First-principles data

According to HSE, Sn2MnTe4 (C2/m) has a N(E) within ~0.2 eV of EF of 0.287 states/eV per atom, a DOS spin polarization near EF of 2.26 % and a largest atomic spin magnetic moment of 4.306 μ_B.
At the r²SCAN level, the (100) surface of Y2Ag2Sn (P4/mbm) (11.4 Å film) shows a N(E) within ~0.2 eV of EF of 0.728 states/eV per atom.
At the MS0 level, the (010) surface of BaAu2SnS4 (I222) (7.7 Å film) (remark: doubtful: it includes the strain energy of another functional's geometry) shows a surface energy σ of 0.1 J/m^2.
At the r²SCAN level, the (11-20) InAl2BAs4 surface (R3m, rhombohedral) (3.9 Å thick film) shows an E_vac − E_VBM of 5.5 eV.
According to HSE12s, a neutral Vac_C center (site 1 of 8) in Ta4MoSi3C8 (P3m1, trigonal) (48 atoms/cell) has a N(E) within ~0.4 eV of EF of 0.358 states/eV per atom.
According to GGA-PBEsol, a Zr_Ca center in monocalcium aluminate (P21/m, monoclinic) (1 of 4 replaced) has a M_tot per cell of 2 μ_B and a largest atomic spin magnetic moment of 1.066 μ_B.
According to mBEEF, the (100) ordered PbSe0.4Te0.6 surface (I4/mmm, tetragonal) (6.7 Å thick film) has a work function φ of 4.4 eV.
At the HSEsol+SOC level, the (10-10) AuNiBi2 surface (P-3m1, trigonal) (11.3 Å thick film) shows a work function φ of 4.2 eV.
According to r²SCAN, the (100) surface of VBiO3 (Pnma) (5.6 Å film) has a largest atomic spin magnetic moment of 1.177 μ_B.
According to BEEF-vdW, an Au_Cu center (site 2 of 2) in YbCu2 (P63/mmc, hexagonal) (12.5% Au-doped) (remark: doubtful: the average over energy may be far from the value at the Fermi level itself, and can even change the other way) has a N(E) within ~0.4 eV of EF of 0.475 states/eV per atom.
According to PBEsol+D3(BJ), La8AuZn2 (C2/m, monoclinic) has a N(E) within ~0.4 eV of EF of 1.190 states/eV per atom.
According to r²SCAN, Ge4SeTe3 (Pm) has a median photon energy of the optical transitions of 1.388 eV.
According to HSE, Sc3PdO (I4/mcm) has a N(E) within ~0.2 eV of EF of 0.579 states/eV per atom.
According to GGA-PBEsol, a neutral Vac_Si center in NpNi2Si2 (I4/mmm, tetragonal) (40 atoms/cell) has a largest atomic spin magnetic moment of 3.229 μ_B.
According to r²SCAN+rVV10, Pt substituting for Mo in MoO3-II (P21/m) (25% Pt) has a calculated E_LUMO − E_HOMO of 0.000 eV and a calculated largest eigenvalue gap in the neighborhood of the Fermi level of 0.200 eV. Measurements on undoped MoO3 (Pnma) find a band gap of 2.8 eV (powder, diffuse reflectance).
According to SOGGA, a neutral C interstitial in Y8Ge5Te (I-4) (28-atom cell) has a N(E) within ~0.4 eV of EF of 0.531 states/eV per atom.